{"formula": "Na2AlGaS4", "sg": "I-42m", "xc": "DFT-PBEsol", "volume per atom [Å³ per atom]": 19.5}
{"formula": "SrYIn4", "sg": "I-4m2", "xc": "hybrid DFT (HSE06)", "volume per atom [Å³ per atom]": 29.7}
{"formula": "HfZrBi2S2", "sg": "Imm2", "xc": "DFT (r2SCAN)", "theoretical band gap Eg [eV]": 0.00}
{"formula": "BaMgAg2In", "sg": "I-4m2", "xc": "PET-MAD-S 1.6 (machine-learned potential)", "volume per atom [Å³ per atom]": 26.4}
{"formula": "trigonal Hf3Zr2S6Se4", "sg": "P3m1", "xc": "HSE06+D3(BJ)", "theoretical band gap Eg [eV]": 0.73}
{"formula": "tetragonal SrC2", "case": "(001) in-plane biaxial strain of -4.5%", "xc": "MACE-MPA-0+D3(BJ) (machine-learned potential)", "volume per atom [Å³ per atom]": 16.9, "measured": "unstrained SrC2 (I4/mmm): volume = 19.09 Å³/atom (diffraction)"}
{"formula": "rhombohedral Mg4ZnO5", "sg": "R-3m", "case": "(0001) in-plane biaxial strain of +0.8%", "xc": "DFT-PBEsol", "theoretical band gap Eg [eV]": 3.31}
{"formula": "rhombohedral LaInTe2", "sg": "R3m", "xc": "SCAN0", "theoretical Eg (direct) [eV]": 2.847}
{"formula": "rhombohedral Ti2Mn2Ru", "sg": "R-3m", "xc": "DFT (r2SCAN)", "remark": "doubtful", "lowest q = 0 optical phonon frequency ν_opt (minus sign if imaginary) [cm-1]": 166.9}
{"formula": "trigonal In7Sn2", "sg": "P-31m", "case": "(11-20) in-plane biaxial strain of -0.8%", "xc": "HSE12s", "energy relative to the unstrained structure [meV/atom]": 0.697, "⟨σ∥⟩ (tension positive) [GPa]": -0.636}
{"formula": "Sr2AgP", "sg": "R-3m", "xc": "PET-OMat-S (machine-learned potential)", "C44 [GPa]": 17.05, "Poisson's ratio (Voigt–Reuss–Hill average)": 0.252, "polycrystalline longitudinal elastic wave velocity vl [km/s]": 3.499, "polycrystalline transverse sound velocity [km/s]": 2.015, "Debye temperature derived from elastic moduli [K]": 206.6}
{"formula": "monoclinic Rh3Cu6InSn2", "sg": "C2/m", "case": "applied [010]–[100] shear of +4.5%", "xc": "DFT (r2SCAN)", "theoretical band gap Eg [eV]": 0.00}
{"formula": "Ba2HfSe4", "sg": "I4/mmm", "xc": "hybrid DFT (HSE06)", "theoretical band gap Eg [eV]": 1.16}
{"formula": "orthorhombic In4BAs5", "sg": "Imm2", "xc": "DFT (r2SCAN)", "remark": "without LO-TO splitting", "highest phonon wavenumber at q = 0 (without LO–TO splitting) [cm-1]": 590}
{"formula": "trigonal MoGeC2", "sg": "P3m1", "case": "using the MoSiC2 cell parameters", "xc": "hybrid DFT (HSE06)", "average DOS within approximately ±0.2 eV of the Fermi level [states/eV per atom]": 0.291}
{"formula": "tetragonal TiSi", "sg": "P4/mmm", "xc": "rev-vdW-DF2", "remark": "without LO-TO splitting", "highest phonon wavenumber at q = 0 (without LO–TO splitting) [cm-1]": 356}
{"formula": "hexagonal CsBC", "sg": "P-6m2", "xc": "PET-OMAD-S (machine-learned potential)", "G_Hill [GPa]": 100.4, "VRH-averaged elastic modulus E [GPa]": 235.8, "C11 [GPa]": 370.5, "C12 [GPa]": 106.3, "C13 [GPa]": 0.84, "C33 [GPa]": 209.1}
{"formula": "Cs2KMoBr6", "sg": "Fm-3m", "case": "on the lattice of Cs2KMoCl6", "xc": "hybrid DFT (HSE06)", "magnetization M [μB/atom]": 0.30}
{"formula": "cubic Mg6TiO8", "sg": "Fm-3m", "case": "ε_[001] = +0.75%, uniaxial", "xc": "DFT (r2SCAN)", "theoretical band gap Eg [eV]": 4.12}
{"formula": "trigonal Mg2SiO4", "sg": "P-3m1", "xc": "hybrid DFT (HSE06)", "theoretical band gap Eg [eV]": 6.70, "measured": "Mg2SiO4 (forsterite, Pnma): optical gap = 7.5 eV (single crystal, onset of absorption, possibly excitonic, band gap may be higher, optical transmission)"}
{"formula": "orthorhombic YZn3Ru2", "sg": "Cmmm", "xc": "DFT (LDA)", "average DOS within approximately ±0.2 eV of the Fermi level [states/eV per atom]": 0.692}
{"formula": "orthorhombic Al2AsSb", "sg": "C222", "xc": "DFT-PBEsol", "volume per atom [Å³ per atom]": 25.8}
{"formula": "tetragonal CaMg3Rh4N4", "sg": "I-42m", "xc": "hybrid DFT (HSE06)", "volume per atom [Å³ per atom]": 13.8}
{"formula": "1T-HfS2", "xc": "DFT (LDA)", "volume per atom [Å³ per atom]": 20.7}